Compound, Symmetry, Case, Method, Remark, Result, observed
ordered In0.5Al0.5As0.5Sb0.25P0.25, #6, -, DFT-LDA, -, computed electronic band gap 0.5 eV, -
Y3InGa3AlN8, C222, -, SevenNet-l3i5+D3(BJ) (machine-learned potential), -, atomic volume 12 Å3/atom, -
LiCrSSe, #160, "(11-20) surface plane, 3.6 Å film", GGA-PBE, -, highest spin moment of any atom 2.731 μB, -
NaCl-type BaSe, -, "(0 0 1) surface plane, 9.9 Å film", HSE06+D3(BJ), -, computed electronic band gap 2.7 eV, bulk BaSe (Fm-3m): band gap 3.7 eV
α-PbO2-type GeO2, -, "N dopant on an O site (N(O)), 1 in 16", GGA-PBEsol, -, substitution energy E_sub 4.2 eV, -
Ba2TaSnO6, #123, "H dopant on an O site (H(O)) (next to 2 Ta), 16.7% H", GGA-PBEsol, -, density of states N(E) averaged over approximately E_F ± 0.4 eV 0.210 states/eV per atom, -
TiNbN2, #156, "(11-20) surface plane, 8.0 Å film", GGA-PBEsol, -, work function φ 3.2 eV, -
In, #139, "(1 0 0) surface plane, 13.4 Å film", LDA (VWN)+SOC, -, computed electronic band gap 0.0 eV, "bulk In (I4/mmm): band gap 0 eV (a metal, no gap)"
Ge3N4, I-43d, -, GGA-PBEsol, -, unit cell dimension a 6.838 Å, -
CrN, #139, "neutral vacancy on the N sublattice (V(N)), 32-atom cell", GGA-PBE, -, average displacement of first-nearest-neighbor atoms away from the defect site 0.007 Å; maximum change in position of a host atom 0.018 Å, -
Ge5Si, #44, "(1 0 0) surface plane, 6.1 Å film, hydrogen-capped", PBE0@PBE, -, computed minimum direct band gap 2.828 eV, -
L12 Ni3Fe, #221, "neutral vacancy on the Ni sublattice (V(Ni)), 32-atom cell", GGA-PBEsol, -, density of states N(E) averaged over approximately E_F ± 0.4 eV 0.862 states/eV per atom; spin polarization near the Fermi level -55.53 %; total magnetization of the cell 37.16 μB; highest spin moment of any atom 2.878 μB, -
Ga2InN3, #164, "Cd dopant on an In site (Cd(In)), 1 in 4", rSCAN, -, total magnetization of the cell 1 μB; highest spin moment of any atom 0.085 μB, -
chalcopyrite MgSiN2, -, "(1 1 0) surface plane, 9.8 Å film", GGA-PBE, -, EA 2.7 eV, -
NiCu, C2/m, "(100) surface, 12.1 Å film", GGA-PBEsol, -, net magnetization 0.1 μB per atom, -
PtAu, #123, -, r²SCAN, -, atomic volume 16 Å3/atom, -
TaMoCN, #187, "(11-20) surface plane, 5.8 Å film", r²SCAN, -, specific surface energy 2.6 J m⁻², -
Mg2CdO3, #164, "(10-10) surface plane, 10.8 Å film", PBE0, -, computed electronic band gap 1.4 eV, -
filled skutterudite EuRu4P12, -, "neutral native Eu interstitial (Eu(i)), 34-atom cell", DFT-LDA, -, maximum change in position of a host atom 0.992 Å, -
CrB-type CaSi, -, -, GGA-PBE, -, enthalpy of formation -0.6 eV per atom, "formation enthalpy -99.2 kJ/mol (give or take 0.023, at 298 K, from vapour pressures by Knudsen effusion)"
fluorite-type PtAl2, -, "neutral vacancy on the Pt sublattice (V(Pt)), 24-atom cell, Al-rich", GGA-PBEsol, doubtful, formation enthalpy 1.1 eV, -
TiTaGe2Si2, #22, -, GGA-PBEsol, -, unit cell dimension a 4.867 Å; length of lattice vector b 8.406 Å; c lattice constant 8.707 Å; theoretical density 8.023 g/cm³; mean NN distance 2.578 Å; shortest nearest-neighbor distance 2.565 Å, -
ordered Ga0.125Al0.875, #65, -, GGA-PBEsol, -, unit cell dimension a 8.220 Å; length of lattice vector b 11.37 Å; c lattice constant 2.805 Å, -
beta-Si3N4, -, "(0001) surface plane, 7.3 Å film", GGA-PBEsol, doubtful: it includes the strain energy of another functional's geometry, specific surface energy 2.9 J m⁻², Si3N4 (phase not stated): mean surface energy 1.8 J/m² (clean powder)